{"formula": "ZnNi₄O₈", "sg": "R3̄m, No. 166", "xc": "r2SCAN+U", "volume per atom [Å³ per atom]": 10.5}
{"formula": "Ba₂(NO₃)(OH)₃", "sg": "P6̄2m, No. 189", "xc": "r²SCAN", "volume per atom [Å³ per atom]": 13.2, "observed": "volume 13.09 Å³/atom (150 K, diffraction)"}
{"formula": "Ba₃SeS₂", "sg": "P3̄m1, No. 164", "xc": "r2SCAN+rVV10", "volume per atom [Å³ per atom]": 33.8}
{"formula": "Ba₅Ta₂O₉Cl₂", "sg": "P6₃/mmc, No. 194", "xc": "r²SCAN", "volume per atom [Å³ per atom]": 21.4, "observed": "volume 21.32 Å³/atom (150 K, diffraction)"}
{"formula": "CaY₂O₄", "sg": "Fd3̄m, No. 227", "xc": "r²SCAN", "volume per atom [Å³ per atom]": 15.8}
{"formula": "Zn₂Sn₂As₃N", "sg": "C2, No. 5", "xc": "r²SCAN", "volume per atom [Å³ per atom]": 21.7}
{"formula": "NaSm₃SiS₇", "sg": "P6₃, No. 173", "xc": "r²SCAN", "volume per atom [Å³ per atom]": 21.3}
{"formula": "KSnAs", "sg": "P6₃mc, No. 186", "xc": "r2SCAN+rVV10", "volume per atom [Å³ per atom]": 31.0, "observed": "volume 31.13 Å³/atom (diffraction)"}
{"formula": "ZrSe₂", "sg": "P2₁/m, No. 11", "xc": "r²SCAN", "volume per atom [Å³ per atom]": 23.6}
{"formula": "ScTe₂", "sg": "Immm, No. 71", "xc": "r2SCAN+rVV10", "volume per atom [Å³ per atom]": 27.0}
{"formula": "GaMoO₃", "sg": "C2/c, No. 15", "xc": "r2SCAN+U", "volume per atom [Å³ per atom]": 13.0}
{"formula": "MnTaNbO6", "sg": "P42nm", "xc": "r2SCAN+U", "volume per atom [Å³ per atom]": 11.8}
{"formula": "Ba₂Cu₂NiF₁₂", "sg": "P1̄, No. 2", "xc": "r2SCAN+U", "volume per atom [Å³ per atom]": 13.2}
{"formula": "NpH3CPO5", "sg": "P-1", "xc": "r2SCAN+rVV10", "volume per atom [Å³ per atom]": 13.0}
{"formula": "LiCaNiF6", "sg": "P-31c", "xc": "r2SCAN+U", "volume per atom [Å³ per atom]": 12.1}
{"formula": "Rb₂Be₂Si₂O₇", "sg": "Pnn2, No. 34", "xc": "r²SCAN", "volume per atom [Å³ per atom]": 14.7}
{"formula": "SrBi₅O₉", "sg": "P1, No. 1", "xc": "r2SCAN+rVV10", "volume per atom [Å³ per atom]": 17.0}
{"formula": "Ba2SrTeO6", "sg": "C2/m", "xc": "r²SCAN", "volume per atom [Å³ per atom]": 15.9}
{"formula": "orthorhombic BaVS₃", "sg": "Cmc2₁, No. 36", "xc": "r²SCAN", "volume per atom [Å³ per atom]": 23.3, "observed": "volume 21.73 Å³/atom (diffraction)"}
{"formula": "CaRu2P2", "sg": "I4/mmm", "xc": "r²SCAN", "volume per atom [Å³ per atom]": 16.2}
{"formula": "MoAl5", "sg": "P6322", "xc": "r²SCAN", "volume per atom [Å³ per atom]": 15.1, "observed": "volume 15.43 Å³/atom (diffraction)"}
{"formula": "Ag₂MgSnSe₄", "sg": "I4̄, No. 82", "xc": "r2SCAN+rVV10", "volume per atom [Å³ per atom]": 27.0}
{"formula": "rhombohedral double perovskite Ba₂BiTaO₆", "xc": "r²SCAN", "volume per atom [Å³ per atom]": 15.8}
{"formula": "Ba₃Co₁₀O₁₇", "sg": "R3̄m, No. 166", "xc": "r2SCAN+U", "volume per atom [Å³ per atom]": 11.1, "observed": "volume 11.20 Å³/atom (296 K, diffraction)"}
{"formula": "Tl₂CdGeTe₄", "sg": "I4̄2m, No. 121", "xc": "r2SCAN+rVV10", "volume per atom [Å³ per atom]": 31.6, "observed": "volume 31.08 Å³/atom (175 K, diffraction)"}
{"formula": "Ba₂LaTaO₆", "sg": "P2₁/c, No. 14", "xc": "r²SCAN", "volume per atom [Å³ per atom]": 16.2}
{"formula": "CaPtSbO₆", "sg": "P3̄1c, No. 163", "xc": "r²SCAN", "volume per atom [Å³ per atom]": 13.1}
{"formula": "B2 RuAl", "xc": "r²SCAN", "volume per atom [Å³ per atom]": 13.3, "observed": "volume 13.39 Å³/atom (diffraction)"}
{"formula": "BaSr₅Te₆", "sg": "C2/m, No. 12", "xc": "r2SCAN+rVV10", "volume per atom [Å³ per atom]": 38.1}
{"formula": "Ag₂HgSiSeS₃", "sg": "Cm, No. 8", "xc": "r²SCAN", "volume per atom [Å³ per atom]": 23.1}
{"formula": "CeOCl", "sg": "P4/nmm, No. 129", "xc": "r2SCAN+U", "volume per atom [Å³ per atom]": 19.1, "observed": "volume 19.08 Å³/atom (diffraction)"}
{"formula": "huntite-type NdFe₃(BO₃)₄", "xc": "r2SCAN+U", "volume per atom [Å³ per atom]": 10.2, "observed": "volume 10.07 Å³/atom (diffraction)"}